Crystal, Symmetry, Case, expt., Theory, Remark, Result
Pb7SeTe6, C2/m, -, -, GFN1-xTB (tight binding), without LO-TO splitting, top optical phonon 167 cm-1
CaSrHfZrO6, F-43m, -, -, DFT-LDA, -, energy of formation -3.64 eV/atom
NbLaSn2O6, Fm-3m, -, -, r2SCAN meta-GGA, -, calculated smallest direct gap 1.528 eV
Y2O2Te, I4/mmm, "+2% biaxial strain in the (001) plane, other dimensions held", -, CHGNet 0.3.0+D3(BJ) (machine-learned potential), -, "energy relative to the unstrained cell 10.10 meV/atom; mean in-plane stress, positive in tension 4.054 GPa"
BaPbTi2O6, Fm-3m, -, -, DFT-LDA, without LO-TO splitting, top optical phonon 789 cm-1
Ni7Si4, P-6m2, +1.5% equibiaxial strain in (0001), -, PET-OMat-S (machine-learned potential), -, volume 11.7 Å³/atom
Ba2S3, I4_1md, -, -, vdW-DF-cx, -, volume 28.1 Å³/atom
GaFe2O4, Imma, -2.4% equibiaxial strain in (001), "unstrained GaFe2O4 (spinel, Fd-3m): saturation moment per atom 0.679 μB (quenched)", DFT (PBE), -, net moment 0.07 μB/atom
Al2Ga2La3Cl, Cm, uniaxial [010] strain of +1.6%, -, RPBE, -, density of states within about 0.4 eV of the Fermi level 0.421 states/eV per atom
Ga3PAs2, P3m1, "P3m1 chemical order, 33% hetero-pairs", -, DFT (PBEsol), -, energy relative to the P63mc order 0.004 meV/atom
NbTaN2, C2, uniaxial [100] strain of -1.2%, -, DFT-LDA, doubtful, mean electron mass 0.47 m_e
Ge4InBi3Te10, Pm, -, -, DFT (PBEsol), doubtful, energy of formation -0.11 eV/atom
2H ε-GaSe, -, -, volume 24.14 Å³/atom (diffraction), PBE+D3(BJ), -, volume 24.4 Å³/atom
TlSe-type InGaSe2, I4/mcm, -, "a = 8.051, c = 6.317 Å (X-ray diffraction)", rev-vdW-DF2, -, density 5.548 g/cm³; mean distance to the nearest neighbour 2.643 Å; lattice constant a 8.016 Å; lattice constant c 6.381 Å; shortest distance from Ga to another atom 2.461 Å
Sr2TiIrO6, P4/mmm, -, -, r2SCAN meta-GGA, -, energy of formation -2.66 eV/atom
NiCoSi4, P4/mmm, +1% equibiaxial strain in (001), -, DFT-LDA, -, "density of states within about 0.2 eV of the Fermi level 0.201 states/eV per atom; energy relative to the unstrained cell 1.755 meV/atom; mean in-plane stress, positive in tension 2.298 GPa"
AlCu2Co, R3m, -, -, MACE-MPA-0 (machine-learned potential), -, elastic constant C44 50.93 GPa; Poisson's ratio (Hill average) 0.326; longitudinal speed of sound in a polycrystal 5.271 km/s; transverse speed of sound in a polycrystal 2.679 km/s; elastic Debye temperature 388.6 K
HfGeSi4N8, R3m, "(10-10) biaxial strain, ε_∥ = -3%, ε_⊥ = 0", -, PBE0@PBE, -, calculated band gap 3.49 eV
BaCaHf2O6, P4/mmm, -, -, DFT (PBEsol), doubtful, hole mass (harmonic mean over directions) 1.196 m_e
Hg4MgSe3Te2, R3m, -, -, PET-OMat-S (machine-learned potential), -, energy of formation -0.35 eV/atom
B20 MnSi, P213, +2% uniaxial strain along [110], "unstrained MnSi (B20, P213): ordered moment 0.4 μB (for Mn, approximate, helical ordered state)", DFT (PBEsol), -, density of states within about 0.2 eV of the Fermi level 0.671 states/eV per atom; spin polarisation near the Fermi level -47.26 %; largest spin moment on one atom 1.057 μB
Ti2HfSr3O9, P4/mmm, at p = 5 GPa, -, vdW-DF, -, mean electron mass 0.63 m_e
Y2NAs, P3m1, -, -, PET-OMat-S (machine-learned potential), -, energy of formation -1.14 eV/atom
W4Se7Te, Cm, -, -, PET-OMat-S+D3(BJ) (machine-learned potential), -, energy of formation -0.49 eV/atom